Simulation summary

Q: What does HSE06 give for ScTaO4 in I-4m2?
A: The calculated electronic band gap is 4.26 eV.

Task: estimate the HSE06 result for Li4CaBi2 in #166.
Answer: calculated electronic band gap 1.01 eV

Q: What does HSE06 give for Cs3AuO in #194?
A: The calculated electronic band gap is 2.46 eV.

Q: What does r2SCAN+rVV10 give for Cu2NiSn in #216?
A: The calculated electronic band gap is 0.00 eV.

Task: estimate the r2SCAN result for LuMgPd2 in Fm-3m.
Answer: calculated electronic band gap 0.00 eV

Q: What does HSE06 give for Cu2ZnGeSe4 in #82?
A: The calculated electronic band gap is 1.05 eV.
Experiment gives Cu2ZnGeSe4 (I-4) a band gap of 1.38 eV (powder, diffuse reflectance).

Q: What does HSE06 give for Tl2TiO3 in Cmcm?
A: The calculated electronic band gap is 2.73 eV.

Task: estimate the r2SCAN result for AgZnVO4 in #82.
Answer: calculated electronic band gap 2.44 eV

Q: What does DD-r2SCANH with spin-orbit coupling give for Na2AgAs in #63?
A: The calculated electronic band gap is 1.44 eV.

Task: estimate the DD-r2SCANH result for KCl3 in Pnnm.
Answer: calculated electronic band gap 5.53 eV

Q: What does HSE06 give for TlAlF4 in #123?
A: The calculated electronic band gap is 5.46 eV.

Task: estimate the r2SCAN result for V6AlGe in Pm-3.
Answer: calculated electronic band gap 0.00 eV